orthorhombic tin monosulfide (SnS) [Cmc2₁], under biaxial strain of -3% in the (001) plane
functional: r2SCANh
theoretical minimum direct band gap: 1.867 eV
lab value: unstrained SnS (orthorhombic alpha, Pnma): smallest direct gap = 1.5 eV

trigonal Ba₂BO₃Br [P-3m1]
functional: MACE-MPA-0 (machine-learned potential)
G_VRH: 18.16 GPa
E_Hill: 47.43 GPa
elastic constant C11: 90.24 GPa
elastic constant C12: 45.35 GPa
elastic constant C13: 20.73 GPa
elastic constant C33: 45.73 GPa

CdZn3SeTe3 [R3m]
functional: DFT (PBEsol)
E_form: -0.4 eV per atom

cubic Ti₂MgO₄ [Fd-3m]
functional: HSEsol
lowest zone-center optical phonon frequency (negative if imaginary): 41.29 cm⁻¹

cubic manganese (Mn) [Fm-3m]
functional: DFT-LDA
Γ-point frequency of the computational cell's topmost phonon branch: 285.7 cm⁻¹
Poisson's ratio (Hill): 0.305
longitudinal sound velocity v_l (polycrystalline): 7.670 km s⁻¹
S-wave velocity of the polycrystalline material: 4.060 km s⁻¹
Debye temperature derived from elastic moduli: 625.4 K
lab value: Mn (A12, I-43m): transverse speed of sound = 3280 m/s; Mn (I-43m): Poisson's ratio = 0.24 (polycrystal, derived from measured elastic moduli), longitudinal speed of sound = 5.56 km/s (298 K), Debye temperature = 410 K (compiled low-temperature limit)

trigonal Mn₂ZrS₆ [P-3m1]
functional: rVV10
magnetization M: 0.7 μ_B/atom

LaCuGa [C2/m]
functional: DFT (PBEsol)
remark: without LO-TO splitting
highest optical phonon frequency at Γ: 199 cm⁻¹

Ba2Au2Sn [Immm]
functional: hybrid DFT (HSE06)
bulk modulus K: 42 GPa

KLiTe [P-6m2], on the lattice of KLiSe
functional: TPSSh
theoretical band gap: 2.9 eV

SrHN [Pnma]
functional: hybrid DFT (HSE06)
theoretical band gap: 3.2 eV

wurtzite-derived Mg₂PN₃
functional: HSE06+BSE
ground-state direct-exciton binding energy: 0.571 eV
refractive index at λ = 589 nm from the Bethe–Salpeter equation: 2.091

hexagonal MgP [P-62m]
functional: r2SCAN+D4
near-Fermi-level density of states (DOS, window half-width ≈ 0.4 eV): 0.179 states/eV per atom

MnSn [P213]
functional: DFT (r2SCAN)
remark: without LO-TO splitting
highest optical phonon frequency at Γ: 187 cm⁻¹

hexagonal LaFBr₂ [P6₃/mmc]
functional: rVV10
theoretical minimum direct band gap: 3.352 eV

RuAl2 [Fddd], +1% biaxial strain in the (100) plane
functional: MACE-MPA-0 (machine-learned potential)
average volume per atom: 14 Å^3/atom

CsSrH2F [P4/mmm], +3% biaxial strain in the (001) plane, other dimensions held
functional: MN15
theoretical minimum direct band gap: 5.161 eV

Cd5Cu [Pmmm]
functional: SG4
average volume per atom: 19 Å^3/atom

rock salt aluminum nitride, under biaxial strain of -1.5% in the (111) plane
functional: hybrid DFT (HSE06)
theoretical band gap: 6.2 eV
lab value: unstrained AlN (wurtzite, P63mc): band gap = 6.2 eV (298 K)

hexagonal NiRuV [P-6m2]
functional: hybrid DFT (HSE06)
remark: without LO-TO splitting
highest optical phonon frequency at Γ: 286 cm⁻¹

tetragonal cesium azide (CsN₃) [P4/mmm]
functional: DFT (PBEsol)
average volume per atom: 22 Å^3/atom

orthorhombic ZnHg₂Cd₂Se₅ [Imm2]
functional: Stillinger-Weber (force field)
bulk modulus K: 55 GPa

TiZr3 [Pmm2]
functional: rVV10
near-Fermi-level density of states (DOS, window half-width ≈ 0.2 eV): 1.140 states/eV per atom

monoclinic tungsten diarsenide (WAs₂) [C2/m], under biaxial strain of +1% in the (001) plane
functional: hybrid DFT (HSE06)
theoretical band gap: 0.0 eV

rhombohedral Cu₃AuMg₂ [R-3m]
functional: WC
near-Fermi-level density of states (DOS, window half-width ≈ 0.2 eV): 0.434 states/eV per atom